Computed values

Task: estimate the SevenNet-0 (machine-learned potential) result for SnGeSi$_{2}$O$_{8}$ (space group No. 10) (uniaxial [010] strain of +2%).
Answer: energy difference ΔE with respect to the unstrained lattice 4.288 meV/atom and stress along the uniaxial loading direction (positive for tension) 7.025 GPa

Q: What does revPBE give for CoNiGeSi (space group No. 11) (-2% (010) biaxial strain)?
A: The density of states within about 0.2 eV of the Fermi energy is 0.396 states/eV per atom, the energy difference ΔE with respect to the unstrained lattice is 3.616 meV/atom and the mean biaxial stress (tension positive) is -1.933 GPa.

Q: What does RPBE give for Mo$_{2}$Ta$_{2}$TiSe$_{10}$ (space group No. 156)?
A: The density of states within about 0.4 eV of the Fermi energy is 0.475 states/eV per atom.

Q: What does PET-MAD-S 1.6 (machine-learned potential) give for InY6Li (space group P-6m2) (remark: without LO-TO splitting)?
A: The ω$_{max}$(Γ) is 294 cm⁻¹.

Q: What does PBE+D3(BJ) give for In4Al2P5Sb (space group Pm) (-4.5% uniaxial strain along [001])?
A: The calculated smallest direct gap is 0.383 eV.

Task: estimate the AM05 result for MoFeGa (space group No. 107) (+3.6% strain along the [001] axis, no transverse cell relaxation) (remark: doubtful).
Answer: density of states within about 0.2 eV of the Fermi energy 0.764 states/eV per atom, ⟨v$_{F}$⟩ 2.893 10⁵ m/s, energy difference ΔE with respect to the unstrained lattice 12.70 meV/atom and stress along the uniaxial loading direction (positive for tension) 8.950 GPa

Q: What does TPSS give for SnSi5C6 (space group P3m1) (+4.5% uniaxial strain along [0001])?
A: The calculated smallest direct gap is 1.541 eV.

Q: What does GGA-PBE give for Ho6Hf3Fe4P (space group P63/mmc)?
A: The cell length a is 8.658 Å and the unit-cell parameter c is 8.983 Å.

Task: estimate the MACE-MPA-0+D3(BJ) (machine-learned potential) result for Lu2InGaO6 (space group P-6m2).
Answer: softest optical mode frequency at q = 0 (negative if unstable) -54.14 cm⁻¹

Q: What does GGA-PBE give for FeNi$_{2}$ (space group No. 65)?
A: The net spin moment is 1.37 μ_B/atom.
Experiment gives FeNi2 (alloy, Fm-3m) a saturation moment per atom of 1.444 μB (2 K, SQUID).

Task: estimate the GGA-PBE result for ordered Cd$_{0.5}$Zn$_{0.5}$O (space group No. 156) (remark: doubtful: the gap is so narrow that the bands may be crossed or inverted).
Answer: calculated energy band gap 0.04 eV

Task: estimate the RPBE result for ZrGe$_{3}$O$_{8}$ (space group No. 21).
Answer: calculated smallest direct gap 2.368 eV

Task: estimate the GGA-PBEsol result for C$_{13}$Si$_{3}$ (space group No. 156).
Answer: cell volume per atom 7.2 Å³ per atom

Q: What does PBE+D3(BJ) give for TaWS$_{2}$Se$_{2}$ (space group No. 156)?
A: The cell length a is 3.289 Å, the unit-cell parameter c is 12.37 Å, the crystallographic density D$_{x}$ is 8.406 g/cc and the average nearest-neighbor distance is 2.480 Å.

Task: estimate the GGA-PBEsol result for L12 AuAg$_{3}$.
Answer: crystallographic density D$_{x}$ 12.95 g/cc, average nearest-neighbor distance 2.868 Å, cell length a 4.057 Å and shortest distance between gold and a neighbouring atom 2.868 Å

Task: estimate the HSE result for InSc$_{2}$AlO$_{6}$ (space group No. 146) (+0.5% (0001) biaxial strain).
Answer: calculated energy band gap 5.43 eV

Task: estimate the MACE-MPA-0 (machine-learned potential) result for EuSrTi$_{2}$O$_{6}$ (space group No. 121) (+2% (100) biaxial strain).
Answer: cell volume per atom 12.5 Å³ per atom

Task: estimate the LDA result for a two-dimensional (2D) nanosheet of SnGeSeTe (uniaxially strained in-plane by -0.8%, normal to a shortest lattice vector) (remark: doubtful).
Answer: EA 3.48 eV

Task: estimate the AM05 result for a two-dimensional (2D) nanosheet of B$_{2}$PN (+1.5% equibiaxial in-plane strain) (remark: without LO-TO splitting).
Answer: ω$_{max}$(Γ) 1203 cm⁻¹

Task: estimate the GGA-PBEsol result for Al$_{2}$TaNbO$_{8}$ (space group No. 8) (remark: without LO-TO splitting).
Answer: ω$_{max}$(Γ) 935 cm⁻¹

Q: What does GGA-PBEsol give for Cu6S5Se (space group P3m1)?
A: The cell volume per atom is 17.3 Å³ per atom.

Task: estimate the LDA result for Y$_{4}$AsO$_{4}$Cl (space group No. 10) (uniaxial [010] strain of -0.5%).
Answer: electron effective mass 0.62 m0

Task: estimate the SCAN result for GaAlNP (space group Pmm2).
Answer: calculated energy band gap 0.00 eV

Task: estimate the LDA result for rock-salt hafnium nitride.
Answer: density of states within about 0.2 eV of the Fermi energy 0.293 states/eV per atom and ⟨v$_{F}$⟩ 11.24 10⁵ m/s